Computed values

At the PW91 level, GeHfO₈Si₂ in Pmmm (under an applied pressure of 5 GPa) shows a theoretical bandgap energy of 1.90 eV.

According to DFT (r2SCAN), Be3HgS2Te2 in R3m has a me* of 0.24 m_0.

According to DFT (PBE), t-zirconium(IV) oxide ((100)-plane biaxial strain: -3%) (remark: without LO-TO splitting) has a maximum zone-center phonon frequency (no LO-TO splitting) of 659 cm^-1. In experiments on unstrained ZrO2 (tetragonal, P42/nmc), the highest zone-centre phonon is 648 cm⁻¹ (powder, Raman spectroscopy).

At the DFT-LDA level, NaCl-type gallium mononitride (uniaxial strain ∥ [111]: -0.8%) shows a theoretical minimum direct band gap of 3.236 eV. Experimentally, unstrained GaN (2H, P63mc) has a band gap of 3.44 eV (direct).

According to PET-OMat-S (machine-learned potential), Al₂As₂GaP in P3m1 ((0001)-plane biaxial strain: -1%) has a volume per atom of 22.3 A^3/atom.

At the PET-OMat-S (machine-learned potential) level, VMoAs₂ (vanadium molybdenum arsenide) in P3m1 shows a volume per atom of 15.8 A^3/atom.

According to DFT (PBEsol), Al3As2Sb in Imm2 (-1% biaxial strain in the (001) plane) has a softest optical mode frequency at q = 0 (negative if unstable) of 68.85 cm^-1.

At the hybrid DFT (HSE06) level, Cd₃S₂Se in P3m1 shows a theoretical minimum direct band gap of 1.535 eV.